formula  symmetry  expt.  method  volume [Å³/atom]
Lu2Te3 (lutetium(III) telluride)  C2/m  -  r²SCAN+rVV10  32.6
BaRh2Sb2 (barium rhodium antimonide)  I4/mmm  -  r²SCAN+rVV10  24.5
CuTa16Mo7O48 (copper tantalum molybdenum oxide)  P1  -  r²SCAN+U  11.9
V7S15  P-1  -  r²SCAN+rVV10  18.5
Nb2IrB3 (niobium iridium boride)  P-3m1  -  r²SCAN  11.0
Rb2Ba10Si4O19  P4/m  -  r²SCAN  17.3
Ti2Sb3S4  P-1  -  r²SCAN+D3  23.7
BaSrAsF  P2_1/c  -  HSE06+D3  26.6
Ca3MoO6  R-3c  -  r²SCAN  13.5
antiferrodistortive strontium titanate  -  volume = 11.84 Å³/atom (diffraction)  HSEsol  11.5
LiMg2Al2PTe4  P2_1  -  r²SCAN  29.1
Co4Al3Si (cobalt aluminum silicide)  P4/mmm  -  r²SCAN  11.1
TaN2H2  R3m  -  r²SCAN+rVV10  8.7
LiMn2Si2Te6  R-3  -  r²SCAN  28.5
Ca3MgSe4 (calcium magnesium selenide)  Pm-3m  -  r²SCAN+rVV10  24.6
Li2GeO3  Cmc21  volume = 10.66 Å³/atom (diffraction)  r²SCAN  10.6